First-principles data

Ra2ZnTeO6 [Fm-3m]; PET-MAD-S 1.6 (machine-learned potential); volume: 14.3 Å³ per atom
NaO [P63/mmc], at 3 GPa; SevenNet-0 (machine-learned potential); volume: 12.2 Å³ per atom; vs experimental value: NaO (P-62m) at ambient pressure: volume 12.40 Å³/atom (diffraction)
Ru2ZnAl3 [Cmmm]; SevenNet-l3i5 (machine-learned potential); volume: 13.9 Å³ per atom
In4Se5S [Cm, #8], under uniaxial strain of +2.4% in the [010] direction; r²SCAN+D3(BJ); volume: 25.7 Å³ per atom
Cu-In-Sn compound CuIn2Sn2 [Fmm2, #42]; GGA-PBEsol; volume: 22.6 Å³ per atom
Sr2GeSe3 [P-3m1, #164]; PET-OMat-S (machine-learned potential); volume: 28.6 Å³ per atom
Al2ZnSeTe3 [P1, #1], under uniaxial strain of -0.75% in the [001] direction; r²SCAN; volume: 29.2 Å³ per atom
Hf2GaSb3 [P-4m2]; PET-MAD-S 1.6 (machine-learned potential); volume: 22.2 Å³ per atom
Ni9In2Sb [P-3m1]; GGA-PBEsol; volume: 12.4 Å³ per atom
MgNa2C2O6 [R-3m, #166]; PBEsol0; volume: 10.4 Å³ per atom; vs experimental value: MgNa2C2O6 (R-3): volume 10.52 Å³/atom (diffraction)
CsNa2RhCl6 (cesium sodium rhodium chloride) [R-3, #148], at 6 GPa; r²SCAN; volume: 23.4 Å³ per atom
MgBaPH [P3m1, #156]; mBEEF; volume: 21.6 Å³ per atom
Ag3O2 (silver oxide) [R-3m, #166]; r²SCAN; volume: 16.5 Å³ per atom
Ti-Mo-Al compound Ti2MoAl [P42/mmc, #131]; HSEsol; volume: 15.5 Å³ per atom
PtNO2F6 [Cmmm, #65]; rVV10; volume: 12.9 Å³ per atom
chalcopyrite AgAlSe2 [I-42d]; GGA-PBEsol; volume: 24.0 Å³ per atom; vs experimental value: volume 23.83 Å³/atom (diffraction)
magnesium titanate [R32, #155]; GGA-PBEsol; volume: 10.7 Å³ per atom; vs experimental value: MgTiO3 (R-3): volume 10.26 Å³/atom (diffraction)
Pt-Cu-Ni compound Pt2Cu5Ni [I4/mmm, #139], -1% biaxial strain parallel to (100); r²SCAN; volume: 12.2 Å³ per atom
Ca3SbBr3 [Pm-3m, #221]; PET-MAD-S 1.6 (machine-learned potential); volume: 32.4 Å³ per atom
Zn2SnTe2Se2 [P2], at 4 GPa; LDA; volume: 24.8 Å³ per atom
Sr-Ca-Au-Zn compound SrCaAu2Zn [Imm2, #44]; PET-MAD-S 1.6 (machine-learned potential); volume: 24.5 Å³ per atom
Zn3HgSe2Te2 [Pm, #6]; PET-OMat-S (machine-learned potential); volume: 28.3 Å³ per atom
Ag3PS2Te2 [C2, #5]; GGA-PBEsol; volume: 23.5 Å³ per atom
carbon diselenide [Cmce, #64]; SCAN+rVV10; volume: 28.3 Å³ per atom
AsTe2 [C2/m, #12]; PET-OMat-S (machine-learned potential); volume: 30.1 Å³ per atom
Ru-In compound RuIn3 [P42/mnm, #136]; PET-OMat-S (machine-learned potential); volume: 23.1 Å³ per atom
Ba2ZrTiN4 [P4mm], +2.4% biaxial strain in the (001) plane; LAK; volume: 18.0 Å³ per atom
BaAg2GaGe (barium silver gallium germanide) [I-4m2, #119]; MS-PBEl; volume: 23.8 Å³ per atom
SrPdSb (strontium palladium antimonide) [P-6m2, #187]; r²SCAN-L; volume: 27.2 Å³ per atom
MgZn4S3Se2 [R3m]; vdW-DF2; volume: 23.6 Å³ per atom
RhAg [P-3m1]; r²SCAN; volume: 15.4 Å³ per atom
molybdenum mononitride [P63/mmc, #194], under uniaxial strain of +1% in the [0001] direction; HSE; volume: 9.8 Å³ per atom; vs experimental value: unstrained MoN (P63mc): volume 10.01 Å³/atom (diffraction)